Calculated properties

We ran HSE06 hybrid DFT on hexagonal GdInO3 (No. 185) (carriers: electrons) (remark: without spin-orbit coupling) and found that its electron mass in HSE06, in the lightest direction is 0.39 mₑ, its electron mass in HSE06, in the heaviest direction is 0.42 mₑ, its assured density-of-states mass of the electrons in HSE06 is 0.31 mₑ, its complexity factor of the electrons in HSE06 is 0.7, its assured complexity factor of the electrons in HSE06 is 0.7 and its least vertical distance from the electrons' band to the next, near its edge, in HSE06 is 0.92 eV. We ran the study of a defect (r²SCAN, against HSE06's band edges) on a Na interstitial in rhombohedral AlIn3O6 (No. 148) and found that its defect's formation energy in mid-gap, under the growth that favours it is 1.14 eV and its interstitial's formation energy in mid-gap, from its element is -0.31 eV. We ran r²SCAN+rVV10 on hexagonal Se3SrTa(11-20) surface (No. 194) (remark: perhaps lowered by a distortion) and found that its surface energy is 0.36 J/m2. We ran HSE06+D3 on orthorhombic Ag2PbS2Se (No. 36) and found that its net magnetic moment is 0.00 μB/atom. When tetragonal LaNRuSi(001) surface (No. 129) is calculated with r2SCAN meta-GGA, the surface energy is 1.15 J/m2. When triclinic InPO4·H2O (No. 2) is calculated with derived from HSE06, and from the study of self-trapping (r²SCAN, with the carrier's self-interaction removed), with any spin-orbit correction, the computed band gap, with any spin-orbit shift, less the depth of the self-trapped hole's level is 3.02 eV. When tetragonal Ag4O4Si (No. 86) is calculated with r²SCAN+rVV10, the bulk modulus is 78 GPa. When monoclinic Nb2O15P4(10-2) surface (No. 4) is calculated with r2SCAN meta-GGA, the surface energy is 0.71 J/m2. When Cd2ZnSe3 (Cc) is calculated with r2SCAN meta-GGA, the binding energy of a hydrogen-like donor is 14.8 meV, the orbital radius of a hydrogen-like donor is 48.2 Å and the static permittivity that screens a point charge is 10.0. When rhombohedral Ag2Mg3 (No. 166) is calculated with r2SCAN meta-GGA, the formation energy is -0.17 eV/atom. When hexagonal Ba4Nb2O9 (No. 176) is calculated with HSE06 hybrid DFT, the computed least direct gap is 5.16 eV and the computed band gap with spin-orbit coupling is 5.16 eV. We ran HSE06 hybrid DFT on cubic N26SbY27 (No. 225) and found that its computed band gap is 0.52 eV. When triclinic GeO3Sr (No. 2) is calculated with HSE06 hybrid DFT, the computed least direct gap is 5.18 eV, the computed band gap with spin-orbit coupling is 5.18 eV, the density is 4.53 g/cm³ and the energy above competing phases is -52 meV/atom. In experiments on GeO3Sr (cubic perovskite, Pm-3m), the smallest direct gap is 3.5 eV and the band gap is 2.8 eV. In experiments on GeO3Sr (triclinic, P-1), the density is 4.47 g/cm³ (direct density measurement). When Heusler GaNbNi2(110) surface (No. 225) is calculated with RPBE, the adsorption energy of N by RPBE is -1.77 eV. We ran DFT (PBEsol) on CeCoGa (C2/m) and found that its net magnetic moment is 0.00 μB/atom. We ran r²SCAN+rVV10 on rhombohedral Br8Na2Pb3(10-11) surface (No. 166) and found that its surface energy is 0.21 J/m2. When orthorhombic MnPd4 (No. 65) is calculated with r2SCAN meta-GGA, the volume is 14.9 Å³/atom. We ran HSE06+D3 on CsLaZnTe3 (Cmcm) and found that its computed least direct gap is 2.23 eV, its computed band gap with spin-orbit coupling is 1.89 eV, its density is 5.53 g/cm³ and its energy above competing phases is 11 meV/atom. Experiment gives it a band gap of 2.12 eV (orthorhombic, approximate) and a density of 5.248 g/cm³ (orthorhombic, 153 K, calculated from X-ray cell). We ran r²SCAN+rVV10 on La3BiTe2 (Cmmm) and found that its formation energy is -1.68 eV/atom. When the (100) surface of Ba2NiWO6 (Fm-3m) is calculated with r²SCAN+U, the surface energy is 1.25 J/m2. When cubic In5LiS8 (No. 216) is calculated with the study of doping limits (r²SCAN+rVV10, against HSE06's band edges), the n-type doping limit below the conduction-band bottom is -0.658 eV and the p-type doping limit above the valence-band top is 1.15 eV. We ran B3LYP on monoclinic O15PZn16 (No. 8) and found that its computed band gap is 1.51 eV. We ran r2SCAN meta-GGA on orthorhombic ErMn2O5 (No. 55) (remark: 4f moments left out) and found that its largest atomic moment is 3.14 μB, its magnetisation is 0.00 T and its lead of parallel spins over the best other order is -33 meV per magnetic atom. In experiments on ErMn2O5 (phase not stated), the ordered moment is 6.9 μB (for Er, 1.5 K, sinusoidal order, neutron diffraction). We ran r2SCAN meta-GGA on Ba3Rh2Zn7 (I4/mmm) and found that its density is 5.67 g/cm³, its energy above competing phases is 57 meV/atom, its cohesive energy is 2.58 eV/atom and its states at Fermi level is 0.43 per eV per atom. When RbLuSe2 (R-3m) is calculated with r²SCAN+rVV10, the volume is 28.9 Å³/atom. In the lab, it shows a volume of 29.06 Å³/atom (153 K, diffraction). We ran r²SCAN+rVV10 on cubic As4O6 and found that its density is 4.03 g/cm³ and its cohesive energy is 4.23 eV/atom. Measurements on As4O6 (Fd-3m) find a density of 3.87 g/cm³ (cubic) and a cohesive energy of 4.1007 eV per atom (arsenolite, 0 K). We ran GLLB-SC on wurtzite-derived Mg2SbN3 (Cmc21) and found that its computed excess of the least direct gap over the band gap in GLLB-SC is 0.00 eV. We ran r²SCANh on Pb8CrZr7O24 (Pm-3m) (remark: with spin-orbit coupling) and found that its energy above competing phases is 136 meV/atom. When hexagonal Nb3Se4 (No. 176) (face: (0 0 1)) is calculated with DFT (PBEsol), the share of the equilibrium shape on {001} is 0.0 %. We ran r²SCAN+rVV10 on trigonal BiIr2O6 (No. 162) and found that its volume is 12.7 Å³/atom. We ran r2SCAN meta-GGA on the (10-10) surface of Ti2HgN (P63/mmc) and found that its surface energy is 1.66 J/m2. We ran r²SCAN+D4 on NbSeS (P-3m1) and found that its barrier to sliding is 1.53 meV/Å² and its barrier to sliding, at the harder gap if there are two is 2.27 meV/Å².